{"compound": "CoGa2", "space_group": "P4/mmm", "system": "double counting: fixed, kelvin: 600, wavelength: 555", "method": "r²SCAN+DMFT at 600 K with a fixed double counting", "paramagnetic gap from the DMFT optics calculation [eV]": 0.0, "reflectivity at 555 nm (DMFT) [%]": 38, "absorption coefficient at a wavelength of 555 nm from dynamical mean-field theory [per μm]": 35.3, "ratio of DMFT to DFT optical spectral weight up to 0.5 eV [%]": 86, "solar absorptance α_s of the smooth metallic surface (DMFT) [%]": 49, "daylight transmittance of a 10 nm film of the metal from dynamical mean-field theory [%]": 36}
{"compound": "Mn2NTe", "space_group": "P4/nmm", "system": "double counting: following, bands: r2scan, kelvin: 600, wavelength: 5000", "method": "r²SCAN+DMFT at 600 K with no U on the anions", "paramagnetic gap from the DMFT optics calculation [eV]": 0.0, "reflectivity at 5000 nm (DMFT) [%]": 68, "absorption coefficient at a wavelength of 5000 nm from dynamical mean-field theory [per μm]": 14.0, "ratio of DMFT to DFT optical spectral weight up to 0.5 eV [%]": 50, "solar absorptance α_s of the smooth metallic surface (DMFT) [%]": 65, "daylight transmittance of a 10 nm film of the metal from dynamical mean-field theory [%]": 53}
{"compound": "Co3Mn3Ge2Te4", "space_group": "P-6m2", "system": "double counting: fixed, bands: r2scan, kelvin: 600, wavelength: 5000", "method": "r²SCAN+DMFT at 600 K with no U on the anions and a fixed double counting", "paramagnetic gap from the DMFT optics calculation [eV]": 0.0, "reflectivity at 5000 nm (DMFT) [%]": 79, "absorption coefficient at a wavelength of 5000 nm from dynamical mean-field theory [per μm]": 22.3, "ratio of DMFT to DFT optical spectral weight up to 0.5 eV [%]": 67, "solar absorptance α_s of the smooth metallic surface (DMFT) [%]": 51, "daylight transmittance of a 10 nm film of the metal from dynamical mean-field theory [%]": 33}
{"compound": "Co2AlSi2", "space_group": "P-3m1", "system": "double counting: fixed, bands: r2scan, kelvin: 600, wavelength: 5000", "method": "r²SCAN+DMFT at 600 K with a fixed double counting", "paramagnetic gap from the DMFT optics calculation [eV]": 0.0, "reflectivity at 5000 nm (DMFT) [%]": 94, "absorption coefficient at a wavelength of 5000 nm from dynamical mean-field theory [per μm]": 41.5, "ratio of DMFT to DFT optical spectral weight up to 0.5 eV [%]": 91, "DMFT solar absorptance of a flat surface [%]": 52, "daylight transmittance of a 10 nm film of the metal from dynamical mean-field theory [%]": 39}
{"compound": "Cs5Co9ZnAs10", "space_group": "I-4", "system": "double counting: fixed, bands: r2scan, kelvin: 600, wavelength: 5000", "method": "r²SCAN+DMFT at 600 K with no U on the anions and a fixed double counting", "paramagnetic gap from the DMFT optics calculation [eV]": 0.0, "reflectivity at 5000 nm (DMFT) [%]": 73, "absorption coefficient at a wavelength of 5000 nm from dynamical mean-field theory [per μm]": 23.6, "ratio of DMFT to DFT optical spectral weight up to 0.5 eV [%]": 99, "DMFT solar absorptance of a flat surface [%]": 59, "daylight transmittance of a 10 nm film of the metal from dynamical mean-field theory [%]": 55}
{"compound": "CaCoN", "space_group": "P4_2/mmc", "system": "double counting: fixed, bands: r2scan, kelvin: 600, wavelength: 5000", "method": "r²SCAN+DMFT at 600 K with no U on the anions and a fixed double counting", "remark": "as a metal, which may be false", "paramagnetic gap from the DMFT optics calculation [eV]": 0.0, "reflectivity at 5000 nm (DMFT) [%]": 86, "absorption coefficient at a wavelength of 5000 nm from dynamical mean-field theory [per μm]": 34.1, "ratio of DMFT to DFT optical spectral weight up to 0.5 eV [%]": 72, "DMFT solar absorptance of a flat surface [%]": 52, "daylight transmittance of a 10 nm film of the metal from dynamical mean-field theory [%]": 64}
{"compound": "TiTaO4", "space_group": "Cmm2", "system": "double counting: fixed, bands: r2scan, kelvin: 600, wavelength: 5000", "method": "r²SCAN+DMFT at 600 K with no U on the anions and a fixed double counting", "paramagnetic gap from the DMFT optics calculation [eV]": 0.0, "reflectivity at 5000 nm (DMFT) [%]": 70, "absorption coefficient at a wavelength of 5000 nm from dynamical mean-field theory [per μm]": 12.9, "ratio of DMFT to DFT optical spectral weight up to 0.5 eV [%]": 57, "solar absorptance α_s of the smooth metallic surface (DMFT) [%]": 80, "daylight transmittance of a 10 nm film of the metal from dynamical mean-field theory [%]": 85}
{"compound": "Sc7Ti4N12", "space_group": "P-1", "system": "double counting: following, bands: r2scan, kelvin: 600, wavelength: 5000", "method": "r²SCAN+DMFT at 600 K with no U on the anions", "paramagnetic gap from the DMFT optics calculation [eV]": 0.0, "reflectivity at 5000 nm (DMFT) [%]": 90, "DMFT solar absorptance of a flat surface [%]": 71, "daylight transmittance of a 10 nm film of the metal from dynamical mean-field theory [%]": 58}
{"compound": "Li4Mn2As3", "space_group": "Imm2", "system": "double counting: fixed, bands: r2scan, kelvin: 600, wavelength: 5000", "method": "r²SCAN+DMFT at 600 K with no U on the anions and a fixed double counting", "paramagnetic gap from the DMFT optics calculation [eV]": 0.0, "reflectivity at 5000 nm (DMFT) [%]": 71, "absorption coefficient at a wavelength of 5000 nm from dynamical mean-field theory [per μm]": 14.3, "ratio of DMFT to DFT optical spectral weight up to 0.5 eV [%]": 45, "DMFT solar absorptance of a flat surface [%]": 63, "daylight transmittance of a 10 nm film of the metal from dynamical mean-field theory [%]": 48}
{"compound": "Mn2CrO6", "space_group": "P42/mnm", "system": "double counting: following, bands: pbesol, kelvin: 600, wavelength: 633", "method": "PBEsol+DMFT at 600 K with a U on the anions", "remark": "as a metal, which may be false", "paramagnetic gap from the DMFT optics calculation [eV]": 0.0, "reflectivity at 633 nm (DMFT) [%]": 25, "absorption coefficient at a wavelength of 633 nm from dynamical mean-field theory [per μm]": 11.2, "ratio of DMFT to DFT optical spectral weight up to 0.5 eV [%]": 3, "solar absorptance α_s of the smooth metallic surface (DMFT) [%]": 76, "daylight transmittance of a 10 nm film of the metal from dynamical mean-field theory [%]": 62}
{"compound": "Ca3Co4Ge4", "space_group": "I-43m", "system": "double counting: fixed, bands: r2scan, kelvin: 600, wavelength: 5000", "method": "r²SCAN+DMFT at 600 K with a fixed double counting", "paramagnetic gap from the DMFT optics calculation [eV]": 0.0, "reflectivity at 5000 nm (DMFT) [%]": 80, "absorption coefficient at a wavelength of 5000 nm from dynamical mean-field theory [per μm]": 22.3, "ratio of DMFT to DFT optical spectral weight up to 0.5 eV [%]": 96, "DMFT solar absorptance of a flat surface [%]": 48, "daylight transmittance of a 10 nm film of the metal from dynamical mean-field theory [%]": 28}
{"compound": "Ni4ScIn6SnO16", "space_group": "P2/m", "system": "double counting: following, bands: r2scan, kelvin: 600, wavelength: 5000", "method": "r²SCAN+DMFT at 600 K with no U on the anions", "paramagnetic gap from the DMFT optics calculation [eV]": 0.0, "reflectivity at 5000 nm (DMFT) [%]": 92, "absorption coefficient at a wavelength of 5000 nm from dynamical mean-field theory [per μm]": 22.4, "ratio of DMFT to DFT optical spectral weight up to 0.5 eV [%]": 64, "solar absorptance α_s of the smooth metallic surface (DMFT) [%]": 80, "daylight transmittance of a 10 nm film of the metal from dynamical mean-field theory [%]": 92}
{"compound": "NaFe2As2", "space_group": "I4/mmm", "system": "double counting: fixed, bands: r2scan, kelvin: 600, wavelength: 5000", "method": "r²SCAN+DMFT at 600 K with no U on the anions and a fixed double counting", "paramagnetic gap from the DMFT optics calculation [eV]": 0.0, "reflectivity at 5000 nm (DMFT) [%]": 74, "absorption coefficient at a wavelength of 5000 nm from dynamical mean-field theory [per μm]": 17.8, "ratio of DMFT to DFT optical spectral weight up to 0.5 eV [%]": 77, "DMFT solar absorptance of a flat surface [%]": 53, "daylight transmittance of a 10 nm film of the metal from dynamical mean-field theory [%]": 39}
{"compound": "MgTi2N3", "space_group": "C2/m", "system": "double counting: following, bands: r2scan, kelvin: 600, wavelength: 633", "method": "r²SCAN+DMFT at 600 K with no U on the anions", "paramagnetic gap from the DMFT optics calculation [eV]": 0.0, "reflectivity at 633 nm (DMFT) [%]": 13, "absorption coefficient at a wavelength of 633 nm from dynamical mean-field theory [per μm]": 11.5, "ratio of DMFT to DFT optical spectral weight up to 0.5 eV [%]": 90, "solar absorptance α_s of the smooth metallic surface (DMFT) [%]": 59, "daylight transmittance of a 10 nm film of the metal from dynamical mean-field theory [%]": 71}
{"compound": "CsW2O6", "space_group": "Fd-3m", "system": "double counting: following, kelvin: 600, wavelength: 633", "method": "r²SCAN+DMFT at 600 K with no U on the anions", "paramagnetic gap from the DMFT optics calculation [eV]": 0.0, "reflectivity at 633 nm (DMFT) [%]": 8, "absorption coefficient at a wavelength of 633 nm from dynamical mean-field theory [per μm]": 7.5, "ratio of DMFT to DFT optical spectral weight up to 0.5 eV [%]": 82, "solar absorptance α_s of the smooth metallic surface (DMFT) [%]": 81, "daylight transmittance of a 10 nm film of the metal from dynamical mean-field theory [%]": 90}
{"compound": "BaCo2Ge2", "space_group": "I4/mmm", "system": "double counting: fixed, bands: r2scan, kelvin: 600, wavelength: 5000", "method": "r²SCAN+DMFT at 600 K with a fixed double counting", "paramagnetic gap from the DMFT optics calculation [eV]": 0.0, "reflectivity at 5000 nm (DMFT) [%]": 87, "absorption coefficient at a wavelength of 5000 nm from dynamical mean-field theory [per μm]": 25.7, "ratio of DMFT to DFT optical spectral weight up to 0.5 eV [%]": 95, "DMFT solar absorptance of a flat surface [%]": 51, "daylight transmittance of a 10 nm film of the metal from dynamical mean-field theory [%]": 31}
{"compound": "Zn3Ti4N7", "space_group": "R3", "system": "double counting: following, bands: r2scan, kelvin: 600, wavelength: 5000", "method": "r²SCAN+DMFT at 600 K with no U on the anions", "paramagnetic gap from the DMFT optics calculation [eV]": 0.0, "reflectivity at 5000 nm (DMFT) [%]": 75, "absorption coefficient at a wavelength of 5000 nm from dynamical mean-field theory [per μm]": 14.4, "ratio of DMFT to DFT optical spectral weight up to 0.5 eV [%]": 90, "DMFT solar absorptance of a flat surface [%]": 77, "daylight transmittance of a 10 nm film of the metal from dynamical mean-field theory [%]": 80}
{"compound": "RuIr2O6", "space_group": "P42/mnm", "system": "double counting: following, bands: r2scan, kelvin: 600, wavelength: 633", "method": "r²SCAN+DMFT at 600 K with no U on the anions", "paramagnetic gap from the DMFT optics calculation [eV]": 0.0, "reflectivity at 633 nm (DMFT) [%]": 37, "absorption coefficient at a wavelength of 633 nm from dynamical mean-field theory [per μm]": 35.6, "ratio of DMFT to DFT optical spectral weight up to 0.5 eV [%]": 102, "solar absorptance α_s of the smooth metallic surface (DMFT) [%]": 57, "DMFT luminous transmittance of a 10 nm thick film [%]": 74}
{"compound": "SrNd3Ti4O12", "space_group": "Pm", "system": "double counting: following, bands: r2scan, kelvin: 600, wavelength: 5000", "method": "r²SCAN+DMFT at 600 K with no U on the anions", "remark": "4f levels left out", "paramagnetic gap from the DMFT optics calculation [eV]": 0.0, "reflectivity at 5000 nm (DMFT) [%]": 88, "absorption coefficient at a wavelength of 5000 nm from dynamical mean-field theory [per μm]": 22.6, "ratio of DMFT to DFT optical spectral weight up to 0.5 eV [%]": 67, "DMFT solar absorptance of a flat surface [%]": 79, "daylight transmittance of a 10 nm film of the metal from dynamical mean-field theory [%]": 87}
{"compound": "CuC5O2N2H3Br", "space_group": "Pmc2_1", "system": "double counting: following, kelvin: 600, wavelength: 633", "method": "r²SCAN+DMFT at 600 K with no U on the anions", "paramagnetic gap from the DMFT optics calculation [eV]": 0.0, "reflectivity at 633 nm (DMFT) [%]": 11}
{"compound": "corundum-type vanadium(III) oxide", "system": "double counting: following, bands: r2scan, kelvin: 600, wavelength: 633", "method": "r²SCAN+DMFT at 600 K with no U on the anions", "paramagnetic gap from the DMFT optics calculation [eV]": 0.0, "DMFT luminous transmittance of a 10 nm thick film [%]": 71, "experiment": "V2O3 (monoclinic, antiferromagnetic insulator, C2/c): band gap = 0.75 eV (single crystal, optical conductivity)"}
{"compound": "CsCo2As2", "space_group": "I4/mmm", "system": "double counting: fixed, bands: pbesol, kelvin: 600, wavelength: 5000", "method": "PBEsol+DMFT at 600 K with no U on the anions and a fixed double counting", "paramagnetic gap from the DMFT optics calculation [eV]": 0.0, "reflectivity at 5000 nm (DMFT) [%]": 82, "absorption coefficient at a wavelength of 5000 nm from dynamical mean-field theory [per μm]": 25.7, "ratio of DMFT to DFT optical spectral weight up to 0.5 eV [%]": 94, "solar absorptance α_s of the smooth metallic surface (DMFT) [%]": 58, "daylight transmittance of a 10 nm film of the metal from dynamical mean-field theory [%]": 50}